SevenNet-l3i5+D3(BJ) (machine-learned potential) gives Ti2Si3C5 (R3m) a shear modulus (Hill average) of 48.68 GPa, a Young's modulus (Hill average) of 132.8 GPa, an elastic constant C11 of 284.8 GPa, an elastic constant C12 of 111.8 GPa, an elastic constant C13 of 98.99 GPa and an elastic constant C33 of 281.5 GPa.
PET-OMat-S+D3(BJ) (machine-learned potential) gives GeSSe (P6$_3$mc, #186) a shear modulus (Hill average) of 20.94 GPa, a Young's modulus (Hill average) of 53.17 GPa, an elastic constant C11 of 113.0 GPa, an elastic constant C12 of 43.43 GPa, an elastic constant C13 of 15.41 GPa and an elastic constant C33 of 36.68 GPa.
rev-vdW-DF2 gives h-BN (P6$_3$/mmc, #194) a shear modulus (Hill average) of 92.92 GPa, a Young's modulus (Hill average) of 227.8 GPa and an energy relative to the P-6m2 structure of 2.37 meV/atom. Experimentally, it has a Young's modulus of 84 GPa (hexagonal, ceramic). Experimentally, BN (cubic (c-BN), F-43m) has a shear modulus of 405 GPa.
DFT (PBEsol) gives NaNbS$_2$ (P6$_3$/mmc, #194) a shear modulus (Hill average) of 53.32 GPa, a Young's modulus (Hill average) of 131.9 GPa, an elastic constant C11 of 173.7 GPa, an elastic constant C12 of 53.21 GPa and an elastic constant C13 of 39.50 GPa.
vdW-DF-C09 predicts that AlN (P$\bar{6}$m2, #187) has a shear modulus (Hill average) of 34.82 GPa, a Young's modulus (Hill average) of 95.24 GPa, an elastic constant C11 of 349.8 GPa, an elastic constant C12 of 319.3 GPa and an elastic constant C13 of 43.03 GPa. In the lab, AlN (P63mc) shows a shear modulus of 130 GPa (polycrystal, ultrasonic) and a Young's modulus of 345 GPa (298 K).
SevenNet-l3i5 (machine-learned potential) predicts that RhCoPd2 (C2/m) has a shear modulus (Hill average) of 66.61 GPa, a Young's modulus (Hill average) of 179.5 GPa, a Poisson's ratio (Hill average) of 0.348, a longitudinal speed of sound in a polycrystal of 5.122 km/s, a transverse speed of sound in a polycrystal of 2.475 km/s and an elastic Debye temperature of 341.2 K.
rigid-ion Morse (force field) gives K2NiF4-type O$_4$SnSr$_2$ (I4/mmm, #139) (at a pressure of 4 GPa) a shear modulus (Hill average) of 61.15 GPa, a Young's modulus (Hill average) of 158.8 GPa, an elastic constant C11 of 250.7 GPa, an elastic constant C12 of 68.37 GPa, an elastic constant C13 of 77.37 GPa and an elastic constant C33 of 232.0 GPa.
PET-OMat-S (machine-learned potential) gives MnCo3Ni (R3m) a shear modulus (Hill average) of 98.11 GPa, a Young's modulus (Hill average) of 238.2 GPa, an elastic constant C11 of 299.9 GPa, an elastic constant C12 of 78.24 GPa, an elastic constant C13 of 40.06 GPa and an elastic constant C33 of 331.8 GPa.
PET-OMat-S (machine-learned potential) predicts that BSc$_3$Sn (Pm$\bar{3}$m, #221) has a shear modulus (Hill average) of 68.84 GPa, a Young's modulus (Hill average) of 164.0 GPa, an elastic constant C11 of 199.0 GPa, an elastic constant C12 of 33.18 GPa, an elastic constant C44 of 60.80 GPa and a Poisson's ratio (Hill average) of 0.191.
DFT (PBE) predicts that OsSe$_2$ (Pnnm, #58) has a shear modulus (Hill average) of 84.41 GPa and a Young's modulus (Hill average) of 208.1 GPa.
PET-MAD-S 1.6 (machine-learned potential) predicts that Ba$_2$InO$_6$V (P4/mmm, #123) has a shear modulus (Hill average) of 89.63 GPa, a Young's modulus (Hill average) of 222.5 GPa, an elastic constant C11 of 274.5 GPa, an elastic constant C12 of 98.08 GPa, an elastic constant C13 of 78.89 GPa and an elastic constant C33 of 234.6 GPa.
PET-OMat-S (machine-learned potential) predicts that BaCrO$_3$ (Pm$\bar{3}$m, #221) (in the BaMoO$_3$ lattice) has a shear modulus (Hill average) of 37.22 GPa, a Young's modulus (Hill average) of 91.57 GPa, an elastic constant C11 of 74.25 GPa, an elastic constant C12 of 47.72 GPa, an elastic constant C44 of 71.92 GPa and a Poisson's ratio (Hill average) of 0.230.
PET-OMat-S (machine-learned potential) predicts that CuLiNa$_2$Te$_2$ (P$\bar{6}$m2, #187) has a shear modulus (Hill average) of 15.97 GPa, a Young's modulus (Hill average) of 39.79 GPa, an elastic constant C11 of 77.38 GPa, an elastic constant C12 of 28.36 GPa, an elastic constant C13 of 12.62 GPa and an elastic constant C33 of 22.44 GPa.
PET-OMAD-S (machine-learned potential) gives Ag3Bi2 (P-3m1) a shear modulus (Hill average) of 7.12 GPa, a Young's modulus (Hill average) of 20.68 GPa, an elastic constant C11 of 87.28 GPa, an elastic constant C12 of 72.10 GPa, an elastic constant C13 of 56.60 GPa and an elastic constant C33 of 95.54 GPa.
PET-MAD-S 1.6 (machine-learned potential) gives HfWO5 (Pc) a shear modulus (Hill average) of 51.26 GPa and a Young's modulus (Hill average) of 130.6 GPa.
MACE-MPA-0 (machine-learned potential) predicts that SnPbSi2O8 (Pmmm) has a shear modulus (Hill average) of 110.2 GPa and a Young's modulus (Hill average) of 281.6 GPa.
rigid-ion Morse (force field) gives MgO$_2$Zn (P3m1, #156) a shear modulus (Hill average) of 34.35 GPa, a Young's modulus (Hill average) of 94.91 GPa and an energy relative to the Pmc21 structure of 1.28 meV/atom.
MACE-MPA-0+D3(BJ) (machine-learned potential) predicts that Al$_2$HfO$_6$Zn (P$\bar{3}$m1, #164) has a shear modulus (Hill average) of 70.90 GPa, a Young's modulus (Hill average) of 180.0 GPa, an elastic constant C11 of 305.9 GPa, an elastic constant C12 of 122.2 GPa, an elastic constant C13 of 62.54 GPa and an elastic constant C33 of 154.4 GPa.
MACE-MPA-0 (machine-learned potential) gives Sn9Si3O16 (C222) a shear modulus (Hill average) of 24.26 GPa, a Young's modulus (Hill average) of 65.12 GPa, a Poisson's ratio (Hill average) of 0.342, a longitudinal speed of sound in a polycrystal of 4.248 km/s, a transverse speed of sound in a polycrystal of 2.080 km/s and an elastic Debye temperature of 282.7 K.
MACE-MPA-0 (machine-learned potential) predicts that CoNiSi$_2$W$_8$ (P422, #89) has a shear modulus (Hill average) of 120.7 GPa, a Young's modulus (Hill average) of 321.5 GPa, an elastic constant C11 of 470.3 GPa, an elastic constant C12 of 286.1 GPa, an elastic constant C13 of 230.0 GPa and an elastic constant C33 of 443.9 GPa.
DFT-LDA predicts that Ni (I4/mmm, #139) has a shear modulus (Hill average) of 103.6 GPa, a Young's modulus (Hill average) of 277.6 GPa, a largest spin moment on one atom of 0.001 μB, a Poisson's ratio (Hill average) of 0.340, a longitudinal speed of sound in a polycrystal of 6.594 km/s and a transverse speed of sound in a polycrystal of 3.248 km/s. In the lab, Ni (Fm-3m) shows an ordered moment of 0.62 μB (for Ni, neutron scattering), a Poisson's ratio of 0.31 (293 K) and a transverse speed of sound of 2929 m/s (293 K, unmagnetized, soft). In the lab, Ni (fcc, Fm-3m) shows a shear modulus of 75 GPa and a Young's modulus of 200 GPa (298 K). In the lab, Ni (phase not stated) shows a longitudinal speed of sound of 6.04 km/s (bulk (plate) velocity).
PET-OMat-S+D3(BJ) (machine-learned potential) gives CdTe$_2$Zn (P3m1, #156) a shear modulus (Hill average) of 15.11 GPa, a Young's modulus (Hill average) of 40.58 GPa, an elastic constant C11 of 62.40 GPa, an elastic constant C12 of 34.61 GPa, an elastic constant C13 of 28.16 GPa and an elastic constant C33 of 81.76 GPa.
PET-OMAD-S+D3(BJ) (machine-learned potential) gives S$_5$SeZr$_3$ (P3m1, #156) a shear modulus (Hill average) of 32.18 GPa, a Young's modulus (Hill average) of 78.81 GPa, an elastic constant C11 of 130.4 GPa, an elastic constant C12 of 29.19 GPa, an elastic constant C13 of 17.66 GPa and an elastic constant C33 of 65.66 GPa.
DFT (PBEsol) predicts that CdZnSSe (P3m1) has a shear modulus (Hill average) of 21.47 GPa, a Young's modulus (Hill average) of 57.80 GPa, an elastic constant C11 of 91.24 GPa, an elastic constant C12 of 49.64 GPa and an elastic constant C13 of 42.71 GPa.
GFN1-xTB (tight binding) gives Al$_4$NP$_3$ (P$\bar{4}$3m, #215) a shear modulus (Hill average) of 36.69 GPa, a Young's modulus (Hill average) of 94.36 GPa, an elastic constant C11 of 107.5 GPa, an elastic constant C12 of 56.44 GPa and an elastic constant C44 of 46.77 GPa.
SevenNet-0 (machine-learned potential) gives CdSnS3 (R32) a shear modulus (Hill average) of 14.14 GPa, a Young's modulus (Hill average) of 39.63 GPa, an elastic constant C11 of 97.66 GPa, an elastic constant C12 of 71.16 GPa, an elastic constant C13 of 46.21 GPa and an elastic constant C33 of 88.25 GPa.
SevenNet-0 (machine-learned potential) gives TaNbC2 (P-6) a shear modulus (Hill average) of 80.50 GPa, a Young's modulus (Hill average) of 221.5 GPa, an elastic constant C11 of 375.1 GPa, an elastic constant C12 of 261.1 GPa, an elastic constant C13 of 230.1 GPa and an elastic constant C33 of 486.6 GPa.
PET-OMAD-S (machine-learned potential) predicts that rhombohedral GeTe has a shear modulus (Hill average) of 27.52 GPa, a Young's modulus (Hill average) of 67.17 GPa, an elastic constant C11 of 88.26 GPa, an elastic constant C12 of 20.10 GPa, an elastic constant C13 of 27.52 GPa and an elastic constant C33 of 46.53 GPa. As measured, it has a shear modulus of 20 GPa (resonant ultrasound spectroscopy at room temperature) and a Young's modulus of 50.9 GPa (resonant ultrasound spectroscopy at room temperature).
SevenNet-l3i5 (machine-learned potential) predicts that InGaNAs (P3m1) has a shear modulus (Hill average) of 24.33 GPa, a Young's modulus (Hill average) of 65.00 GPa, an elastic constant C11 of 104.6 GPa, an elastic constant C12 of 55.12 GPa, an elastic constant C13 of 36.90 GPa and an elastic constant C33 of 127.3 GPa.
DFT (PBEsol) predicts that CdHg$_4$S$_5$ (Imm2, #44) has a shear modulus (Hill average) of 16.10 GPa, a Young's modulus (Hill average) of 44.36 GPa, a Poisson's ratio (Hill average) of 0.378, a longitudinal speed of sound in a polycrystal of 3.412 km/s, a transverse speed of sound in a polycrystal of 1.513 km/s and an elastic Debye temperature of 173.0 K.
PET-OMAD-S (machine-learned potential) predicts that CN$_2$Nb$_2$Zr (P3m1, #156) has a shear modulus (Hill average) of 131.4 GPa, a Young's modulus (Hill average) of 338.4 GPa, an elastic constant C11 of 432.8 GPa, an elastic constant C12 of 151.7 GPa, an elastic constant C13 of 209.0 GPa and an elastic constant C33 of 381.9 GPa.
SevenNet-0+D3(BJ) (machine-learned potential) predicts that Lu2GaAlO6 (Cm) has a shear modulus (Hill average) of 59.01 GPa, a Young's modulus (Hill average) of 157.0 GPa, a Poisson's ratio (Hill average) of 0.330, a longitudinal speed of sound in a polycrystal of 5.569 km/s, a transverse speed of sound in a polycrystal of 2.803 km/s and an elastic Debye temperature of 408.8 K.